Calculated properties

HfZr4Zn(1 1 0) surface (No. 123), 8.9 Å film by BEEF-vdW => D(E) averaged from about 0.2 eV below to about 0.2 eV above EF 1.552 states/eV per atom
InNiF6(10-10) surface (No. 148), 4.4 Å film by r²SCAN => EA 8.45 eV
Sr3Hf3HO8 (No. 79), far pair by BEEF-vdW (remark: doubtful: the moment doesn't fit the electron count, so bands are partly filled on this k-mesh) => total magnetic moment per cell 1.251 μ_B, maximum spin magnetic moment on a single atom 0.211 μ_B
RuPt4Cu2Al (No. 123), neutral Ru(Pt) defect, 32-atom cell by r²SCAN => average outward relaxation of the first-neighbor shell around the defect -0.023 Å, maximum atomic displacement in the host lattice 0.090 Å
GaAl6PAs6 (R3m) by DD-PBE0 => computed max. energy gap near EF 1.935 eV, computed energy gap between occupied and unoccupied states 1.935 eV
WNiAl2 (No. 225), Mn(Ni) defect, 12.5% Mn by r²SCAN => D(E) averaged from about 0.4 eV below to about 0.4 eV above EF 0.648 states/eV per atom, spin polarisation near the Fermi level -17.89 %, maximum spin magnetic moment on a single atom 3.005 μ_B
K3BAs2 (C2/c), Te substituting for As, 1 in 8 by r²SCAN => total magnetic moment per cell 1 μ_B, maximum spin magnetic moment on a single atom 0.254 μ_B
Ni17Si (P-6m2), far pair by GGA-PBEsol => D(E) averaged from about 0.4 eV below to about 0.4 eV above EF 1.513 states/eV per atom, spin polarisation near the Fermi level -55.85 %, total magnetic moment per cell 17.01 μ_B, maximum spin magnetic moment on a single atom 0.658 μ_B, pair interaction energy E_int (negative values indicate attraction) -0.092 eV
Nb3Rh (Pm-3n), Pd substituting for Nb, 1 in 24 by r²SCAN-L (remark: doubtful: it includes the strain energy of another functional's geometry) => substitutional energy 0.25 eV
AgCu2AlS4 (No. 121), Ni(Al) defect, 1 in 4 by SOGGA11 => D(E) averaged from about 0.4 eV below to about 0.4 eV above EF 0.682 states/eV per atom
USiS (P4/nmm), Ta substituting for U, 1 in 8 by GGA-PBEsol => unit-cell edge length a 3.670 Å, lattice parameter c 7.884 Å, average distance from the impurity site to the 9 nearest atoms 2.688 Å, volumetric strain based on volume per atom -1.586 %
hafnium oxide(1 0 0) surface (No. 31), 8.5 Å film by GGA-PBEsol => computed Eg (direct) 2.973 eV; vs lab value: bulk HfO2 (phase not stated): smallest direct gap 5.9 eV
cadmium fluoride(1 1 0) surface (No. 136), 7.2 Å film by r²SCAN+SOC => EA 5.20 eV; vs lab value: CdF2 (fluorite, Fm-3m): electron affinity 4 eV (single crystal, photoemission yield)
YPdZnGe2 (I-4m2), Al substituting for Ge, 1 in 10 by GGA-PBEsol => substitutional energy -0.08 eV
RbNaHg2Br6 (R-3), (11-20) surface, 10.7 Å film by mTASK => EA 3.26 eV
hafnium triselenide, atomically thin sheet by r²SCAN => unit-cell edge length a 3.743 Å, b lattice parameter 5.456 Å, thickness between the outermost atoms 6.166 Å
BiTeS(0 0 1) surface (No. 12), 11.3 Å film by GGA-PBEsol => E_vac − E_VBM 4.35 eV
Mg2PbS3 (P-3m1), (11-20) surface, 7.6 Å film by r²SCAN+D3(BJ) => E_vac − E_VBM 5.13 eV
MoSeTe (Pnnm), sheet, 2 layers by HSEsol => computed Eg (direct) 1.609 eV
Na5LiBi2O8 (No. 65) by r²SCAN => ρ_calc 5.492 g/cm^3, mean NN distance 2.136 Å, unit-cell edge length a 6.325 Å, b lattice parameter 10.11 Å, lattice parameter c 6.316 Å, mean Li–neighbor distance (6 nearest neighbors) 2.444 Å
CdI2-type hafnium disulfide, Co(Hf) defect, 1 in 9 by PBEsol+U+SOC => computed max. energy gap near EF 0.881 eV, computed energy gap between occupied and unoccupied states 0.000 eV; vs lab value: undoped HfS2 (1T octahedral layered, P-3m1): band gap 1.96 eV
Ba2HfS2Se2 (I4/mmm), (100) surface, 4.9 Å film by HSE06 => E_vac − E_VBM 5.29 eV
TaMo3C2N2 (No. 187) by r²SCAN+SOC => D(E) averaged from about 0.2 eV below to about 0.2 eV above EF 0.238 states/eV per atom
Co5PtAl2 (No. 38) by PBEsol+DMFT => largest screened d-shell local moment in the paramagnetic phase 0.633 μ_B, highest instantaneous on-site magnetic moment of the d electrons 1.537 μ_B, quasi-particle mass in units of the bare band mass 1.929